Simulation summary

Fe-Rh-Co compound Fe4RhCo3 (space group P4/mmm), under 6 GPa | GGA-PBEsol | atomic volume: 11.2 A^3/atom
WMoN2 (space group P-6m2), +3.6% shear strain between [11-20] and [0001] | GGA-PBE | average distance from each atom to its closest neighbor: 2.147 Å | minimum distance from W to its nearest neighbors: 2.144 Å | first-shell W bond distance (max.): 2.236 Å
rhombohedral LaGaO3 (space group R-3c), +1.5% biaxial strain in the (0001) plane, other dimensions held | GGA-PBEsol | strain energy Es: 6.647 meV/atom | direction-averaged in-plane stress σip (positive for tension): 6.238 GPa
molybdenum tungsten sulfide (Mo3WS8) (space group Pmm2), ε_biax = -0.8% in the (010) plane | rev-vdW-DF2 | harmonic mean of the directional hole effective masses: 0.721 m₀
Sn4SeTe7 (space group P3m1), lattice fixed to that of W4SeTe7 | rev-vdW-DF2 | density of states within about 0.4 eV of the Fermi energy: 0.669 states/eV per atom
tin tungsten molybdenum sulfide (Sn2WMoS8) (space group Pmm2), uniaxial strain ε = -1.5% along [100] | PBE+D3(BJ) | unit cell dimension a: 3.316 Å | b-axis lattice constant: 10.52 Å | unit-cell edge length c: 6.647 Å | volumetric mass density: 5.539 g/cm^3 | average distance from each atom to its closest neighbor: 2.430 Å | minimum distance from Mo to its nearest neighbors: 2.367 Å
1T-TiTe2, ε_biax = +2% in the (0001) plane | DFT-LDA (remark: without LO-TO splitting) | maximum zone-center phonon frequency (no LO-TO splitting): 271 1/cm
Pb4Ti2Sb2O13 (space group Imm2), ε_biax = -1.5% in the (100) plane | PET-OMat-S (machine-learned potential) | atomic volume: 13.7 A^3/atom
AlB2Sb2P (space group P3m1) | MACE-MPA-0 (machine-learned potential) | atomic volume: 18.6 A^3/atom
copper chloride (CuCl) (space group I41/amd) | PET-MAD-S 1.6+D3(BJ) (machine-learned potential) | atomic volume: 19.8 A^3/atom [experiment: CuCl (P63mc): volume = 21.25 Å³/atom (diffraction)]
Pt-Ni-Ga compound PtNi3Ga4 (space group R3), ε_biax = +0.5% in the (0001) plane | PET-MAD-S 1.6 (machine-learned potential) | strain energy Es: 0.439 meV/atom | direction-averaged in-plane stress σip (positive for tension): 1.065 GPa
Tl-Ga-Bi compound TlGaBi2 (space group P4/mmm) | PET-OMAD-S (machine-learned potential) (remark: without LO-TO splitting) | maximum zone-center phonon frequency (no LO-TO splitting): 85 1/cm
rhenium molybdenum selenide (ReMoSe4) (space group P-3m1) | r²SCAN+rVV10 | density of states within about 0.4 eV of the Fermi energy: 0.446 states/eV per atom
barium tin titanium oxide (Ba2SnTiO6) (space group P4/mmm), uniaxial strain ε = +1% along [100] | GGA-PBE | strain energy Es: 0.872 meV/atom | uniaxial tensile stress (negative in compression): 1.957 GPa
cadmium tin telluride (Cd3SnTe4) (space group Imma) | PET-OMAD-S (machine-learned potential) | shear modulus (VRH average): 22.61 GPa | modulus of elasticity (Hill average): 58.84 GPa | highest zone-center phonon frequency of the computed cell: 126.9 1/cm | energy relative to the P4/mmm ordering: -4.133 meV/atom | Poisson's ratio (Voigt–Reuss–Hill average): 0.301 | longitudinal wave velocity of the polycrystalline aggregate: 3.319 km/s
α-MnTe, ε_biax = -3% in the (0001) plane | GGA-PBE (remark: doubtful) | unit cell dimension a: 3.995 Å | unit-cell edge length c: 6.658 Å | average distance from each atom to its closest neighbor: 2.844 Å | minimum distance from Te to its nearest neighbors: 2.844 Å | first-shell Te bond distance (max.): 2.844 Å [experiment: unstrained MnTe (NiAs type, P63/mmc): a = 4.13 Å]